Computed values

With PET-OMAD-S (machine-learned potential), we obtain for Hg₃S₂Te (space group No. 119) a shear modulus (Hill average) of 11.08 GPa, a Young's modulus (Hill average) of 30.98 GPa, an elastic constant C11 of 74.51 GPa, an elastic constant C12 of 32.17 GPa, an elastic constant C13 of 46.36 GPa and an elastic constant C33 of 57.10 GPa.
With PBE, we obtain for NiAl₂ (space group No. 71) a longest distance from Ni to its first shell of neighbours of 2.730 Å.
With MACE-MPA-0 (machine-learned potential), we obtain for ordered AlP₀.₅Sb₀.₅ (space group No. 160) (pressurized to 2 GPa) a volume of 24.1 Å³/atom.
With r2SCAN, we obtain for Cs2PbF6 (space group Fm-3m) (at 0.5 GPa) a lattice constant a of 9.126 Å, a density of 5.129 g/cm³, a mean distance to the nearest neighbour of 2.336 Å, a shortest distance from Pb to its first shell of neighbours of 2.080 Å, a longest distance from Pb to its first shell of neighbours of 2.080 Å and a change in volume of -2.961 %.
Calculations on WMo₂Pt₆ (space group No. 12) with LDA yield a density of states within about 0.2 eV of the Fermi level of 0.554 states/eV per atom.
With LDA, we obtain for CrTiCN (space group No. 47) (under +3% shear between [010] and [001]) a net moment of 0.00 μB/atom.
Calculations on HfSi₃C₄ (space group No. 156) with MACE-MPA-0 (machine-learned potential) (remark: without LO-TO splitting) yield a top optical phonon of 790 cm-1.
Calculations on C3Si5 (space group Pmm2) with PBEsol yield a density of states within about 0.2 eV of the Fermi level of 0.245 states/eV per atom.
Calculations on TlBiS2 (space group R-3m) (-2.4% uniaxial strain along [11-20]) with PET-OMat-S (machine-learned potential) yield an energy relative to the unstrained cell of 2.532 meV/atom and a uniaxial stress, positive in tension of -1.211 GPa.
Calculations on GeSi3 (space group P2/m) with LDA (remark: without LO-TO splitting) yield a top optical phonon of 497 cm-1. In the lab, Si0.75Ge0.25 (diamond-type random alloy, Fd-3m) shows a highest zone-centre phonon of 502 cm⁻¹ (film, 300 K, Raman scattering).
With PBEsol, we obtain for a two-dimensional crystal of CdSMoO₆ an ionization energy of 8.75 eV.
Calculations on Ta3BiN4O4 (space group Cm) with r2SCAN (remark: doubtful) yield a hole mass (harmonic mean over directions) of 1.161 m_e.
With r2SCAN, we obtain for HfSnO₄ (space group No. 88) a lattice constant a of 5.063 Å, a lattice constant c of 10.53 Å, a density of 8.889 g/cm³, a mean distance to the nearest neighbour of 2.006 Å, a shortest distance from Sn to its first shell of neighbours of 1.985 Å and a longest distance from Sn to its first shell of neighbours of 1.985 Å.
Calculations on Hf4Zr4C3N5 (space group Cm) (+5.4% shear strain between [100] and [010]) with r2SCAN+SOC yield a density of states within about 0.4 eV of the Fermi level of 0.247 states/eV per atom.
Calculations on NbMoS₂Se₂ (space group No. 156) (-0.8% biaxial strain parallel to (0001)) with GFN1-xTB (tight binding) yield a volume of 17.7 Å³/atom.
With WC, we obtain for hexagonal germanium dioxide a calculated smallest direct gap of 3.420 eV. Experiment gives it a band gap of 6.6 eV (hexagonal, quartz type).
Calculations on Pb₂SnTiO₆ (space group No. 99) (under uniaxial strain of -3% in the [100] direction, other dimensions fixed) with PBE yield a calculated band gap of 2.30 eV.
Calculations on ordered ZnS₀.₇₅Se₀.₂₅ (space group No. 156) (pressurized to 3 GPa) with Stillinger-Weber (force field) yield a volume of 20.0 Å³/atom.
With PET-OMat-S (machine-learned potential), we obtain for Si₃P₄ (space group No. 220) a volume of 18.8 Å³/atom.
Calculations on zinc-blende tin monosulfide with PBEsol yield a density of 3.792 g/cm³, a mean distance to the nearest neighbour of 2.778 Å, a lattice constant a of 6.416 Å and a shortest distance from Sn to another atom of 2.778 Å. Experimentally, SnS (orthorhombic, Pnma) has a density of 5.08 g/cm³.
Calculations on rock-salt PbSe (space group Fm-3m) (+1.6% uniaxial strain along [110]) with LDA yield an energy relative to the unstrained cell of 0.949 meV/atom and a uniaxial stress, positive in tension of 0.855 GPa.
Calculations on MoPtS4 (space group P-6m2) with rev-vdW-DF2 yield an energy of formation of -0.45 eV/atom.
Calculations on CaBaSn2O6 (space group P4/mmm) with MACE-MPA-0 (machine-learned potential) yield a volume of 14.0 Å³/atom.
With PET-MAD-S 1.6 (machine-learned potential), we obtain for YScN₂ (space group No. 156) a volume of 13.0 Å³/atom.